| Crystal | Symmetry | System | expt. | Functional | Remark | Volume [Å^3/atom] |
|---|---|---|---|---|---|---|
| trigonal PdAuSn₂ | P3̄m1 | under 2 GPa | - | r2SCAN+rVV10 | - | 20.7 |
| monoclinic Y₂SnTe₄ | Cm | under 1 GPa | - | r²SCAN | - | 34.3 |
| rhombohedral carbon oxysulfide | R3m | - | - | HSE06+D3 | - | 22.9 |
| cubic MoMnIrGe | F4̄3m | - | - | GGA-PBEsol | doubtful | 13.6 |
| monoclinic TaTi₂W₃Al₂ | C2 | - | - | PET-OMat-S (machine-learned potential) | - | 16.2 |
| hexagonal CeCu₃B₂ | P6/mmm | - | - | r²SCAN | - | 12.2 |
| orthorhombic GeSi₄C | Imm2 | [010] axis strained uniaxially by +0.8% | - | GGA-PBEsol | - | 17.0 |
| monoclinic BWO | C2/m | [010] axis strained uniaxially by -3% | unstrained Bi2WO6 (C2/m): volume 14.40 Å³/atom (diffraction) | GGA-PBEsol | - | 13.7 |
| Te2I | C2/m | - | Te2I (Pnma): volume 35.98 Å³/atom (diffraction) | HSE06+D3 | - | 39.4 |
| tetragonal V₂NbCu₃ | P4/mmm | - | - | GGA-PBEsol | - | 12.9 |
| triclinic Mg₄Sn₃GeP₈ | P1 | - | - | GGA-PBEsol | - | 24.1 |
| rhombohedral NaLi₃Au₄Br₈ | R3̄m | +2.4% (0001) biaxial strain | - | HSE | - | 30.5 |
| cubic trinickel silicide | Pm3̄m | - | - | GFN1-xTB (tight binding) | - | 12.7 |
| HfZrTi2Ge8 | Pmm2 | - | - | PET-OMat-S (machine-learned potential) | - | 17.4 |
| Ba4NiNbO8 | Cmmm | - | - | GGA-PBEsol | - | 15.0 |
| rhombohedral Ga₂Al₂B₃As₇ | R3m | -1.5% (0001) biaxial strain | - | r²SCAN | - | 18.4 |
| rhombohedral Ga₇P₄As₃ | R3m | - | - | MACE-MPA-0 (machine-learned potential) | - | 22.0 |
| Ga4In3P5As2 | R3m | -1.5% biaxial strain in the (0001) plane | - | r²SCAN | - | 22.8 |
| tetragonal Au₄MnTe₄ | I4̄2m | - | - | r²SCAN | - | 27.6 |
| monoclinic NaO₂I | C2/c | - | - | MACE-MPA-0 (machine-learned potential) | - | 18.4 |
| μ-Nb6Co7 | R-3m | - | - | PET-OMat-S (machine-learned potential) | - | 13.8 |
| orthorhombic BeHg₃SeTe₃ | Amm2 | - | - | GGA-PBEsol | - | 29.7 |
| monoclinic nickel thiophosphate | C2/m | [100] axis strained uniaxially by +1% | - | r2SCAN+rVV10 | - | 18.6 |
| rhombohedral Ru₃Mo₂C₂N₃ | R3m | under 16 GPa | - | PET-OMat-S (machine-learned potential) | - | 9.7 |
| triclinic NiPtAl₁₂ | P1̄ | - | - | GGA-PBEsol | - | 15.2 |
| rhombohedral SrPdAs₂O₆ | R3m | - | - | rSCAN | - | 16.7 |
| rhombohedral CaTcF₆ | R3̄ | - | - | GAM | - | 18.7 |
| ZrPtO4 | I41md | - | - | HSE | - | 11.8 |
| rhombohedral LaCuO₃ | - | +0.5% (0001) biaxial strain | unstrained LaCuO3 (R-3c): volume 11.54 Å³/atom (diffraction) | MACE-MPA-0 (machine-learned potential) | - | 11.9 |
| monoclinic Zr₄PSe₅ | C2/m | +0.8% (001) biaxial strain | - | PET-OMat-S (machine-learned potential) | - | 23.6 |
| Ba3Au2Zn2P4 | P-3m1 | at 8 GPa | - | PET-OMat-S (machine-learned potential) | - | 22.4 |
| monoclinic As₄Te₅ | P2₁/m | - | - | optPBE-vdW | - | 34.7 |